Benchmark for C2H5O3Re (P21/c)

Volume. In the lab it is 11.16 Å³/atom (150 K, diffraction). Calculations give 10.44 Å³/atom with r2SCAN+rVV10, 10.71 Å³/atom with rVV10, 10.61 Å³/atom with r2SCAN+D3(BJ), 11.27 Å³/atom with HSE06+D3 and 10.96 Å³/atom with PET-OMat-S+D3(BJ) (machine-learned potential).